Simulation summary

Within PET-MAD-S 1.6 (machine-learned potential), Hg4SSe3 (Cm) is found to have a cell volume per atom of 28.9 Å³/atom. 2H-SiGe (-1% axial strain in the [1$\bar{1}$00] direction) was studied in r2SCAN, where its cell volume per atom equals 21.2 Å³/atom. Al$_{4}$As$_{3}$ (R$\bar{3}$m) was studied in PBEsol, where its cell volume per atom equals 18.6 Å³/atom. Cd$_{2}$I$_{3}$Cl (R$\bar{3}$m) (biaxially strained by +0.8% in the (0001) plane) was studied in vdW-DF-cx, where its cell volume per atom equals 33.8 Å³/atom. Ga$_{5}$P$_{2}$As$_{2}$Sb (R3m) was studied in PBE, where its cell volume per atom equals 23.7 Å³/atom. Within PBEsol, Ru$_{3}$Ni (Immm) is found to have a cell volume per atom of 12.8 Å³/atom. PdNiGeSi (P4mm) (biaxially strained by -0.8% in the (100) plane) was studied in PBEsol, where its cell volume per atom equals 13.4 Å³/atom. Within PET-OMat-S (machine-learned potential), MgNiF4 (Cmmm) is found to have a cell volume per atom of 11.4 Å³/atom. Within PBEsol, cuprite (cuprous oxide) (biaxially strained by -1.5% in the (001) plane) is found to have a cell volume per atom of 12.6 Å³/atom. In the lab, unstrained Cu2O (Pn-3m) shows a volume of 12.97 Å³/atom (diffraction). TiPtSi (F-43m) (-0.8% biaxial strain in the (001) plane) was studied in SevenNet-0 (machine-learned potential), where its cell volume per atom equals 17.1 Å³/atom. Within PBEsol, Hf$_{2}$V$_{2}$CN$_{3}$ (C2/m) (biaxially strained by +1% in the (100) plane) is found to have a cell volume per atom of 10.3 Å³/atom. Zr$_{2}$Ir (I4/mcm) (biaxially strained by +1% in the (001) plane) was studied in PBEsol, where its cell volume per atom equals 19.9 Å³/atom. NaLiTa2O6 (Fm-3m) was studied in MACE-MPA-0+D3(BJ) (machine-learned potential), where its cell volume per atom equals 12.4 Å³/atom. Within PET-OMat-S (machine-learned potential), Cd$_{2}$SeTe (Cm) is found to have a cell volume per atom of 26.7 Å³/atom. Fe3CoPdNi (Cm) (-1.2% uniaxial strain along [001]) was studied in PBEsol, where its cell volume per atom equals 11.6 Å³/atom. Within rigid-ion Morse (force field), Ba2ZrTiO6 (P4/mmm) (-4.5% biaxial strain in the (001) plane) is found to have a cell volume per atom of 13.1 Å³/atom. Within PBE, ScAl$_{2}$Sb$_{3}$ (P$\bar{6}$m2) is found to have a cell volume per atom of 24.4 Å³/atom. MoW3 (Fm-3m) was studied in RPBE, where its cell volume per atom equals 16.1 Å³/atom. Within PBEsol, CaZn2Si2 (Imm2) is found to have a cell volume per atom of 17.6 Å³/atom. Within PBEsol, cadmium tin phosphide (R3m) (+0.75% axial strain in the [0001] direction) is found to have a cell volume per atom of 25.4 Å³/atom. Within PBEsol, Sn$_{2}$Ge$_{3}$Si$_{3}$ (Cm) (-1% axial strain in the [100] direction) is found to have a cell volume per atom of 24.1 Å³/atom. GaAlN2 (P3m1) was studied in PET-MAD-S 1.6 (machine-learned potential), where its cell volume per atom equals 10.9 Å³/atom. ZrTiN$_{2}$ (P4/mmm) (biaxially strained by +1.5% in the (100) plane) was studied in MACE-MPA-0 (machine-learned potential), where its cell volume per atom equals 11.3 Å³/atom. WNb$_{2}$VO$_{8}$ (Pm) was studied in PET-OMat-S (machine-learned potential) (remark: doubtful: it relaxed to a cell whose proportions differ from the given one's by over 8%), where its cell volume per atom equals 12.0 Å³/atom.